- Cd4ZnGaN2 (P-6m2, #187): PBEsol enthalpy of formation 0.47 eV atom⁻¹
- AuVF6 (R-3, #148), +3% strain along the [0001] axis, no transverse cell relaxation: MACE-MPA-0 (machine-learned potential) strain energy 0.468 meV atom⁻¹, uniaxial tensile stress (negative in compression) 0.278 GPa
- TiNb2NiCu6 (P4mm, #99): SCAN DOS within ~0.2 eV of EF 0.723 states/eV per atom
- CaSiP2O8 (C2/c): PBEsol conduction-band effective mass 0.51 m_e
- Ru12AlSi3 (P4/mmm, #123), lattice parameters set to Ni12AlSi3 values: HSE12 calculated energy band gap 0.00 eV
- LaNiSn2 (Cmcm, #63), (001)-plane biaxial strain: +1.6%: PBEsol DOS within ~0.2 eV of EF 0.478 states/eV per atom, strain energy 4.995 meV atom⁻¹, avg. in-plane stress (+ = tension) 2.169 GPa
- Ti9Al3C2N (P-3m1, #164): LDA DOS within ~0.4 eV of EF 0.810 states/eV per atom
- K2Sb2SSe3 (P1, #1): HSE06 calculated energy band gap 1.99 eV
- Zr3Pt2Si4 (C2/m, #12): PET-OMat-S (machine-learned potential) volume 16.9 Å^3/atom
- Fr2AgBr6 (Fm-3m, #225): rSCAN DOS within ~0.2 eV of EF 0.441 states/eV per atom
- V5W3Pd4 (Imm2, #44): r2SCAN+SOC (remark: doubtful: the average over energy may be far from the value at the Fermi level itself, and can even change the other way) DOS within ~0.4 eV of EF 0.785 states/eV per atom
- Au2InAsSe4 (I-4, #82): r²SCAN enthalpy of formation -0.09 eV atom⁻¹
- SbB4P5 (R3m, #160): PBEsol DOS within ~0.2 eV of EF 0.099 states/eV per atom
- YP (Cmcm, #63): HISS volume 22.4 Å^3/atom; vs expt.: YP (Fm-3m): volume = 22.69 Å³/atom (diffraction)
- NiAs-type AuSn: r2SCAN+SOC enthalpy of formation -0.14 eV atom⁻¹; vs expt.: formation enthalpy = -30.5 kJ/mol (at 273 K, by metal solution calorimetry)
- RhInCu2 (Pmm2, #25): r²SCAN volume 14.4 Å^3/atom